GeC2O6 [C222]; PBE0@PBE; theoretical band gap 7.23 eV
Cs$_2$PbSnI$_6$ [P4/m, no. 83]; revPBE+D3(BJ); hole mass (harmonic mean over directions) 0.098 m_e
LuBa$_2$Cu$_3$O$_6$ [P4/mmm, no. 123]; GGA-PBE (remark: doubtful); density of states within about 0.4 eV of the Fermi level 0.261 states/eV per atom
Cs2TaNbO6 [Pmm2], -3.6% biaxial strain in the (001) plane; PET-MAD-S 1.6+D3(BJ) (machine-learned potential); energy relative to the unstrained cell 30.25 meV/atom; mean in-plane stress, positive in tension -7.747 GPa
NbW3Mo2 [Amm2], +1.5% uniaxial strain along [010]; PET-MAD-S 1.6 (machine-learned potential); energy relative to the unstrained cell 2.749 meV/atom; uniaxial stress, positive in tension 3.684 GPa
SrMgCuBi$_2$ [P3m1, no. 156]; RPBE; density of states within about 0.2 eV of the Fermi level 0.485 states/eV per atom
antifluorite K$_2$Te; vdW-DF-cx (remark: without LO-TO splitting); highest zone-center phonon frequency 115 cm-1
Mg$_4$GeHfO$_8$ [P3m1, no. 156]; LAK; theoretical band gap 4.14 eV
ordered Cd$_{0.25}$Zn$_{0.75}$S$_{0.875}$Se$_{0.125}$ [Cm, no. 8], +1.5% biaxial strain in the (010) plane; Stillinger-Weber (force field); energy relative to the unstrained cell 3.861 meV/atom; mean in-plane stress, positive in tension 1.879 GPa
KFeF$_3$ [Pm$\bar{3}$m, no. 221]; LDA; density of states within about 0.2 eV of the Fermi level 0.741 states/eV per atom; spin polarisation near the Fermi level -100 %; largest spin moment on one atom 3.388 μB; vs measured: ordered moment = 4.42 μB (for Fe)
NiCu$_2$AuSn$_2$ [I4mm, no. 107]; WC; density of states within about 0.2 eV of the Fermi level 0.343 states/eV per atom
Li$_2$VNbO$_6$ [P4/m, no. 83], on the lattice of Li2TaNbO6; GGA-PBEsol (remark: doubtful); hole mass (harmonic mean over directions) 1.823 m_e
CuInO$_2$ [P3m1, no. 156]; RPBE; density of states within about 0.2 eV of the Fermi level 0.430 states/eV per atom; mean Fermi velocity 1.924 10⁵ m/s
PtAuCuAl [Pmmm, no. 47], at 9 GPa; GGA-PBEsol; volume 13.6 Å³/atom
SnPtTe$_4$ [P2/m, no. 10], -2% biaxial strain in the (010) plane; LDA; energy relative to the unstrained cell 8.029 meV/atom; mean in-plane stress, positive in tension -2.552 GPa
LiPt$_4$PBi$_2$ [P4/mmm, no. 123]; MACE-MPA-0 (machine-learned potential); lowest optical phonon at the zone centre (negative if imaginary) -55.00 cm⁻¹
ordered In$_{0.25}$Sc$_{0.5}$Al$_{0.25}$N [P$\bar{4}$m2, no. 115], -1.5% uniaxial strain along [100]; GGA-PBE; hole mass (harmonic mean over directions) 1.084 m_e; energy relative to the unstrained cell 1.518 meV/atom; uniaxial stress, positive in tension -2.302 GPa
ordered Si$_{0.5}$Ge$_{0.5}$ [Pmna, no. 53], -2% biaxial strain in the (001) plane; Tersoff (force field); volume 20.8 Å³/atom
ZnSnO$_2$ [P4/nmm, no. 129]; HSE06@PBE; theoretical smallest direct gap 2.014 eV
RbThCuS$_3$ [Cmcm, no. 63]; r²SCAN+D4+SOC (remark: doubtful); hole mass (harmonic mean over directions) 1.166 m_e
double perovskite Ba$_2$NiWO$_6$; LDA; largest spin moment on one atom 1.565 μB; vs measured: ordered moment = 2.3 μB (perovskite, for Ni, neutron diffraction)
NbVO$_4$ [Pmn2$_1$, no. 31], +0.75% uniaxial strain along [010]; r²SCAN+rVV10; net magnetic moment 0.33 μB/atom
CsY$_2$CAs [P4mm, no. 99]; GGA-PBEsol; formation energy -0.33 eV/atom
VCoSi [F$\bar{4}$3m, no. 216]; WC; volume 12.9 Å³/atom; vs measured: VCoSi (Pnma): volume = 12.23 Å³/atom (293 K, diffraction)
RbMgHBr$_2$ [Pmmm, no. 47]; PBE+U (remark: doubtful); hole mass (harmonic mean over directions) 1.775 m_e
Bi$_2$Te$_3$ [R$\bar{3}$m, no. 166], -1.5% biaxial strain in the (0001) plane; PBE+D3(BJ); hole mass (harmonic mean over directions) 0.057 m_e; energy relative to the unstrained cell 3.368 meV/atom; mean in-plane stress, positive in tension -1.031 GPa; vs measured: unstrained Bi2Te3 (R-3m): hole mass = 0.21 m_e (300 K)
SrSnO$_3$ [P4/mbm, no. 127]; SCAN; mean electron effective mass 0.30 m_e
ordered InP$_{0.5}$Sb$_{0.5}$ [R3m, no. 160], at 2 GPa; r²SCAN (remark: doubtful); density of states within about 0.2 eV of the Fermi level 0.018 states/eV per atom
ScTaO4 [Cmmm]; GGA-PBEsol; lattice constant a 6.660 Å; lattice constant b 6.852 Å; lattice constant c 3.112 Å; density 6.780 g/cm³; mean distance to the nearest neighbour 1.997 Å
ordered W$_{0.5}$Mo$_{0.5}$Se$_2$ [P$\bar{6}$m2, no. 187], +4.5% biaxial strain in the (0001) plane, other dimensions held; PET-OMat-S+D3(BJ) (machine-learned potential); energy relative to the unstrained cell 52.55 meV/atom; mean in-plane stress, positive in tension 8.662 GPa
YScAuGa [P$\bar{4}$3m, no. 215], +1.6% biaxial strain in the (001) plane; GGA-PBEsol; volume 20.7 Å³/atom
PtMoSe$_4$ [P2/m, no. 10]; r²SCAN+rVV10; formation energy -0.33 eV/atom